Calculated properties

DFT-HSE06 predicts that As3 B2 Ga1 In1 Sb1 (Cm, monoclinic) has a formation energy of 0.05 eV per atom.

DFT-r2SCAN predicts that Mo4 Ta1 V3 (Pmmm, orthorhombic) has a formation energy of -0.12 eV per atom.

DFT-HSE06 predicts that CaTl2Br4 (C2/m) has a formation energy of -1.53 eV per atom.

DFT-PBEsol gives cristobalite-type PNO (I2_12_12_1, orthorhombic) a formation energy of -1.27 eV per atom. As measured, PNO (alloy, I-42d) has a formation enthalpy of -371.7 kJ/mol (298 K, high-temperature solution calorimetry in sodium molybdate melt).

DFT-HSE06 predicts that Cu2 Mg1 Y1 (P6_3/mmc, hexagonal) (remark: doubtful: it includes the strain energy of another functional's geometry) has a formation energy of -0.22 eV per atom.

PET-OMat-S (machine-learned potential) gives Sn2Bi2Te5 (Cm) a formation energy of -0.22 eV per atom.

DFT-PBEsol predicts that Al1 C2 Mg1 Mo4 (P-6m2, hexagonal) has a formation energy of -0.12 eV per atom.

TM predicts that Ca1 N1 O1 Y1 (P4/mmm, tetragonal) has a formation energy of -2.40 eV per atom.